Calculated properties

Crystal	Symmetry	Case	Theory	Remark	Result	experimental value
Pt$_{3}$IrAl$_{4}$	#146	-	PBEsol	-	D$_{calc}$ 12.84 g/cm³; ⟨d$_{NN}$⟩ 2.565 Å; a 6.883 Å; cell parameter along the c axis 8.376 Å; ⟨d⟩ from the Ir site to its 7 NNs 2.587 Å	-
GaAlB$_{2}$N$_{4}$	#160	-	PET-OMAD-S (machine-learned potential)	-	mean atomic volume 8.4 Å3/atom	-
B1 NaBr	-	-	r2SCAN+D3(BJ)	-	mean atomic volume 25.6 Å3/atom	volume 26.64 Å³/atom (diffraction)
CoPdNi	P3m1	-3% biaxial strain in the (11-20) plane, other dimensions held	SevenNet-0 (machine-learned potential)	-	strain energy 36.06 meV per atom; average in-plane normal stress (+ tensile, − compressive) -16.54 GPa	-
V$_{2}$SSe$_{3}$	#164	-	PBE+D3(BJ)	-	lowest zone-center optical phonon frequency (negative if imaginary) 17.40 cm⁻¹	-
Ti$_{2}$W$_{5}$	#69	+1% uniaxial strain along [100]	PBEsol	-	a 3.178 Å; lattice parameter b 4.474 Å; cell parameter along the c axis 31.01 Å; D$_{calc}$ 15.29 g/cm³; ⟨d$_{NN}$⟩ 2.719 Å; shortest bond length from W to its first coordination sphere 2.708 Å	-
Cd$_{5}$S$_{3}$Se$_{2}$	#160	+1% biaxial strain in the (0001) plane	PBEsol	-	lowest zone-center optical phonon frequency (negative if imaginary) 25.49 cm⁻¹	-
CaMgF$_{4}$	#36	-	PBE	-	formation energy -3.65 eV per atom	-
RuFe$_{3}$C$_{4}$	#146	-	PBE	-	calculated smallest direct gap 0.491 eV	-
Fe2Pt3Ni3	P4mm	+0.75% biaxial strain in the (001) plane	PBEsol	-	net spin moment 1.15 μB per atom	-
LiLa$_{2}$RuO$_{6}$	#14	-2.25% biaxial strain in the (010) plane, other dimensions held	vdW-DF2	doubtful: the gap is so narrow that the bands may be inverted	reciprocal of the direction-averaged inverse hole effective mass 2.286 mₑ	-
MnP-type FeAs	Pnma	-	LDA	-	maximum local spin moment 0.807 Bohr magnetons	ordered moment 0.5 μB (MnP type, for Fe, double-helical spin order)
NiAuSn$_{8}$	#21	+3% uniaxial strain along [001]	r2SCAN	-	near-Fermi-level density of states (DOS, window half-width ≈ 0.2 eV) 0.398 states/eV per atom	-
HfTiO$_{4}$	#115	at 9 GPa	r2SCAN	-	mean atomic volume 10.0 Å3/atom	-
SrTiO3	P4mm	at 6 GPa	GW (G₀W₀@PBE)	-	calculated smallest direct gap 3.745 eV	SrTiO3 (cubic perovskite, Pm-3m) at ambient pressure: smallest direct gap 3.75 eV (Γ-Γ)
Sn3GeO8	C2/m	+4.5% biaxial strain in the (010) plane	LDA	-	average electron effective mass 0.15 mₑ	-
CaCo$_{2}$SnO$_{6}$	#155	-	PBEsol	-	D$_{calc}$ 6.317 g/cm³; ⟨d$_{NN}$⟩ 1.940 Å; a 5.263 Å; cell parameter along the c axis 12.25 Å; ⟨d⟩ from the Sn site to its 3 NNs 2.071 Å	-
ScInN$_{2}$	#12	-	PET-OMAD-S (machine-learned potential)	-	mean atomic volume 11.9 Å3/atom	-
SbInSe$_{2}$Te	-	2D sheet	HSE06	-	calculated band gap 0.63 eV	-
HfV4C3	P63/mmc	-1% uniaxial strain along [0001]	r2SCAN	-	mean atomic volume 11.1 Å3/atom	-
WSn$_{3}$STe$_{7}$	#6	-	r2SCAN+rVV10	-	D$_{calc}$ 6.661 g/cm³; ⟨d$_{NN}$⟩ 2.781 Å; a 7.246 Å; lattice parameter b 3.959 Å; cell parameter along the c axis 12.98 Å; β angle of the conventional unit cell 101.2 °	-
Fe6PtAu	P4/mmm	+1.5% uniaxial strain along [110]	MACE-MPA-0 (machine-learned potential)	-	mean atomic volume 13.3 Å3/atom	-
ZrVTa2Ti2C6	P3m1	-	PET-OMAD-S (machine-learned potential)	-	mean atomic volume 10.5 Å3/atom	-
SrPbRu2O6	Amm2	+0.8% biaxial strain in the (001) plane	PBEsol	-	mean atomic volume 12.1 Å3/atom	-